DFT results

Q: What does TPSS give for the (010) surface of SnSi6C (Cm) (3.6 Å film)?
A: The ionisation energy is 4.74 eV.

Task: estimate the DFT-r2SCAN result for the (001) surface of Fe4Pt3Pd2 (C2/m) (7.7 Å film).
Answer: D(E) averaged from about 0.2 eV below to about 0.2 eV above E_F 0.596 states/eV per atom, spin polarisation in the vicinity of the Fermi level -60.12 % and maximum local spin moment 3.479 μ_B

Q: What does r2SCAN+SOC give for a neutral Hf vacancy in HfTi3Si4 (Pmc21) (32-atom cell, from the pure elements) (remark: doubtful: it includes the strain energy of another functional's geometry)?
A: The ΔE_f is 3.52 eV.

Task: estimate the DFT-PBEsol result for the (11-20) surface of α-Fe2O3 (R-3c) (7.0 Å film).
Answer: net magnetic moment μ 0.94 μB/atom

Q: What does DFT-r2SCAN give for a neutral Ni vacancy (VNi) in hexagonal TiNiSi (P6̄2m, hexagonal) (27-site supercell, all Δμ = 0 relative to the elemental phases)?
A: The ΔE_f is 2.59 eV.

Task: estimate the r2SCAN+D3(BJ)+SOC result for a tetragonal AgSn₄Se₅(100) slab (I4/m, tetragonal) (d_slab = 9.2 Å) (remark: doubtful: it includes the strain energy of another functional's geometry).
Answer: surface energy per unit area 0.40 J m⁻²

Q: What does DFT-r2SCAN give for an orthorhombic VCr(010) slab (Cmmm, orthorhombic) (d_slab = 10.4 Å)?
A: The work function is 4.98 eV.

Q: What does DFT (LDA) give for hexagonal Sc₂ZrO (P6₃/mmc, hexagonal)?
A: The D(E) averaged from about 0.2 eV below to about 0.2 eV above E_F is 0.811 states/eV per atom.

Task: estimate the DFT-r2SCAN result for a (100) film of RbO₂ (rubidium hyperoxide) (~10 Å thick, outermost Rb replaced by K).
Answer: D(E) averaged from about 0.2 eV below to about 0.2 eV above E_F 2.022 states/eV per atom

Q: What does DFT-PBEsol give for monoclinic InAlS₂ (C2/m, monoclinic) (remark: without LO-TO splitting)?
A: The highest-frequency Γ mode without LO–TO splitting is 520 cm-1.

Q: What does DFT-r2SCAN give for Ru3Co5 (Pmm2)?
A: The net magnetic moment μ is 1.10 μB/atom.

Task: estimate the PET-MAD-S 1.6 (machine-learned potential) result for half-Heusler TiRhSb.
Answer: softest optical mode frequency at q = 0 (negative if unstable) 207.6 cm-1

Task: estimate the DFT-r2SCAN result for a tetragonal La₄Sc(101) slab (I4/mmm, tetragonal) (d_slab = 3.6 Å).
Answer: D(E) averaged from about 0.2 eV below to about 0.2 eV above E_F 3.026 states/eV per atom

Q: What does DFT-HSE06 give for a perovskite yttrium orthoscandate(001) slab (d_slab = 8.1 Å)?
A: The surface energy per unit area is 1.44 J m⁻².

Task: estimate the HSE03 result for tetragonal AgIn₈ (I4/mmm, tetragonal).
Answer: calculated energy gap 0.00 eV

Task: estimate the DFT-HSE06 result for the (110) surface of CsBeCl3 (C2/m) (14.0 Å film).
Answer: electron affinity χ 0.88 eV

Q: What does DFT-HSE06 give for a monoclinic Ca₃Ag₂F₈(001) slab (P2/m, monoclinic) (d_slab = 9.6 Å)?
A: The electron affinity χ is 2.94 eV.

Task: estimate the DFT-r2SCAN result for orthorhombic Zr₂TiGaC (Cmcm, orthorhombic).
Answer: formation energy from the elements -0.76 eV per atom

Task: estimate the DFT-HSE06 result for rhombohedral MgTe (magnesium telluride) (R3m, rhombohedral).
Answer: calculated largest E_g near the Fermi energy 3.301 eV and calculated energy gap between occupied and unoccupied states 3.301 eV
In the lab, MgTe (F-43m) shows a band gap of 3.6 eV.

Task: estimate the DFT-r2SCAN result for a tetragonal SrAuZnSi₂(100) slab (I4̄m2, tetragonal) (d_slab = 6.4 Å).
Answer: D(E) averaged from about 0.2 eV below to about 0.2 eV above E_F 0.397 states/eV per atom

Q: What does DFT-PBEsol give for tetragonal Hf₂Co₂In (P4/mbm, tetragonal)?
A: The elastic constant C33 is 214.3 GPa, the elastic constant C44 is 77.71 GPa, the Poisson's ratio (Hill) is 0.319, the polycrystalline longitudinal sound velocity is 4.460 km s⁻¹, the polycrystalline shear wave velocity is 2.298 km s⁻¹ and the Debye characteristic temperature from elastic data is 303.2 K.

Task: estimate the DD-RSH-CAM result for a P atom occupying a Se lattice site (PSe) in trigonal Hf₂SnS₄Se₂ (P3̄m1, trigonal) (1 in every 8 substituted).
Answer: calculated energy gap between occupied and unoccupied states 0.000 eV

Q: What does DFT (LDA) give for rhombohedral YInSe₂ (R3m, rhombohedral)?
A: The hole effective mass m_h* harmonically averaged over directions is 0.226 m0.

Task: estimate the DFT-PBEsol result for a neutral Sb-on-Ga antisite (SbGa) (site 2 of 3) in triclinic Ga₅Al₂Sb₇ (P1, triclinic) (28-site supercell, all Δμ = 0 relative to the elemental phases) (remark: doubtful).
Answer: ΔE_f 1.67 eV